Simulation summary

crystal & space group & theory & bulk modulus [GPa] & expt. \\
\hline
tetragonal Fe1 Ru1 V4 & P4/mmm & DFT (r2SCAN) & 182 & - \\
Zr2Ir6B & Fm-3m & DFT (r2SCAN) & 292 & - \\
tetragonal Al3 Sc12 Ti1 & P4/mmm & DFT (r2SCAN) & 64 & - \\
monoclinic Al3 Ti8 & C2/m & DFT (r2SCAN) & 111 & - \\
BaLaGaO4 & P212121 & DFT (r2SCAN) & 107 & - \\
Sr2TiO(PO4)2 & Cc & DFT (r2SCAN) & 106 & - \\
rhombohedral Ir9 La2 Y1 & R$\bar{3}$m & DFT (r2SCAN) & 204 & - \\
rhombohedral Pr2 Rh3 Si1 & R$\bar{3}$m & DFT (r2SCAN) & 142 & - \\
tetragonal Br4 K3 Tl1 & I4/mmm & r2SCAN+rVV10 & 19 & - \\
orthorhombic La1 Re2 Si2 & Imma & DFT (r2SCAN) & 149 & - \\
RhSeF & P3m1 & r2SCAN+rVV10 & 59 & - \\
monoclinic C$_{7}$H$_{15}$NO$_{4}$ & P2$_{1}$ & r2SCAN+rVV10 & 20 & - \\
BaCuF5 & Immm & DFT (r2SCAN) & 54 & - \\
monoclinic K2 Li2 Pa1 Se4 & C2/m & r2SCAN+rVV10 & 32 & - \\
orthorhombic As5 Sc4 Y1 & Immm & DFT (r2SCAN) & 89 & - \\
SrMg2PtSi & I4mm & DFT (r2SCAN) & 65 & - \\
PbFCl-type lanthanum fluorosulfide & - & DFT (r2SCAN) & 99 & - \\
triclinic C$_{26}$H$_{22}$MnN$_{12}$ & P$\bar{1}$ & r2SCAN+rVV10 & 14 & - \\
rhombohedral F6 Tl3 V1 & R$\bar{3}$m & r2SCAN+U & 28 & - \\
trigonal Ca7 F3 K1 O12 Si3 & P31c & DFT (r2SCAN) & 93 & - \\
cementite-type Pd$_{3}$Si & - & DFT (r2SCAN) & 175 & - \\
monoclinic O6 Sb1 Sr2 Y1 & P2$_{1}$/c & DFT (r2SCAN) & 145 & - \\
rhombohedral Cs1 H3 Mg1 & R$\bar{3}$m & DFT (r2SCAN) & 25 & - \\
Tl6UO6 & R-3 & DFT (r2SCAN) & 27 & - \\
Sc4RhPt5 & C2/m & DFT (r2SCAN) & 167 & - \\
CaCuO2 & Cmcm & DFT (r2SCAN) & 116 & CaCuO2 (P4/mmm): bulk modulus = 96 GPa \\
hexagonal Dy2 Mn12 P7 & P$\bar{6}$ & DFT (r2SCAN) & 89 & - \\
monoclinic Ba3 Ge2 In4 & C2/m & DFT (r2SCAN) & 36 & - \\
La2Ga3Al5 & Ibam & DFT (r2SCAN) & 75 & - \\
tetragonal Ca2 Ga4 Sn1 Zn3 & P$\bar{4}$m2 & DFT (r2SCAN) & 61 & - \\
Ba2Sr3Ga2 & C2/m & DFT (r2SCAN) & 15 & - \\
PdCu6Zn2 & C2/m & DFT (r2SCAN) & 154 & - \\